half-Heusler ZnLiAs (F-43m) by DFT (PBEsol) → computed direct band gap 0.675 eV [measured: band gap 1.51 eV (300 K, optical absorption edge)]
diamond cubic Si (Fd-3m), P = 6 GPa by PET-OMAD-S (machine-learned potential) (remark: without LO-TO splitting) → maximum zone-center phonon frequency (no LO-TO splitting) 538 1/cm [measured: Si (diamond cubic, Fd-3m) at ambient pressure: highest zone-centre phonon 520 cm⁻¹ (single crystal, micro-Raman)]
AlB2-type LuB2 (P6/mmm) by revPBE+D3(BJ) → electronic DOS in a window of about ±0.2 eV centered on the Fermi energy 0.280 states/eV per atom, average vF 6.930 10⁵ m/s, shear modulus (VRH average) 194.0 GPa, Young's modulus (Voigt–Reuss–Hill average) 433.4 GPa, C11 464.2 GPa, C12 41.90 GPa
alpha-Ta2C (P-3m1), P = 3 GPa by DFT-LDA (remark: without LO-TO splitting) → maximum zone-center phonon frequency (no LO-TO splitting) 685 1/cm